DFT results

[MS-B86bl] LiMn3S4F2 [P-3m1]: computed band gap = 0.00 eV
[HSE06] CuPt-ordered Ga0.5Al0.5As: computed band gap = 1.78 eV
[HSE06] Zn2PdTi [F-43m, No. 216]: computed band gap = 0.00 eV
[HSE06] Al6As5Sb [P-4m2, No. 115], at 1 GPa: computed band gap = 1.71 eV
[WC+SOC] SnCaS2 [P4/mmm, No. 123], +3% biaxial strain in the (001) plane, other dimensions held (remark: doubtful: so small a gap may close between the k-points): computed band gap = 0.05 eV
[r2SCAN+D3(BJ)] high-pressure δ-V2O5, +1.5% shear strain between [001] and [010]: computed band gap = 1.64 eV [expt.: unstrained V2O5 (orthorhombic, Pmmn): band gap = 2.24 eV (semiconducting state, below transition temperature)]
[rSCAN] BeMgGe2P4 [I-4, No. 82]: computed band gap = 1.47 eV
[r2SCAN] Sr6S5Se [C2/m]: computed band gap = 2.86 eV
[PBEsol] Sn2SrBaS6 [Amm2, No. 38] (remark: doubtful: the gap is so narrow that the bands may be crossed or inverted): computed band gap = 0.05 eV
[PBEsol] Al4InSb3As2 [I-4m2, No. 119]: computed band gap = 0.90 eV
[r2SCAN+SOC] AlGa3SbAs3 [Pmm2, No. 25]: computed band gap = 0.63 eV
[r2SCAN+D3(BJ)] LuBrI2 [P21/m, No. 11]: computed band gap = 2.90 eV
[HSE06] Ga5N3As2 [R3m, No. 160], on the lattice of Ga5N3P2: computed band gap = 0.00 eV
[evGW0@r2SCAN] ordered Mg0.25Zn0.75Te [P-43m, No. 215], +3% biaxial strain in the (110) plane: computed band gap = 2.27 eV [expt.: unstrained Mg0.25Zn0.75Te (alloy, F-43m): band gap = 2.4 eV (UV-vis-NIR transmittance)]
[HSE12s] Ag2Na4PSb [Amm2, No. 38]: computed band gap = 1.14 eV
[HSE06] full-Heusler AlFeCo2, +0.75% uniaxial strain along [111]: computed band gap = 0.00 eV